{"compound": "iridarsenite (IrAs₂)", "method": "AM05", "V/N [Å^3/atom]": 17, "expt.": "volume = 17.34 Å³/atom (diffraction)"}
{"compound": "B20 MnSi", "space_group": "P213", "method": "GGA-PBE", "V/N [Å^3/atom]": 12, "expt.": "volume = 11.82 Å³/atom (diffraction)"}
{"compound": "CrF₃ (chromium fluoride)", "space_group": "R-3c", "method": "HSE06+D3", "remark": "D3 may have made this false; in its own antiferromagnetic order", "total magnetic moment per atom [μB/atom]": 0.0}
{"compound": "Mn₃B₄ (manganese boride)", "space_group": "Immm", "method": "r2SCAN+D3", "unit cell dimension a [Å]": 2.934, "lattice parameter b [Å]": 2.987, "lattice parameter c [Å]": 12.832, "expt.": "a = 2.96, b = 3.032, c = 12.86 Å (diffraction, on the paper's own axes)"}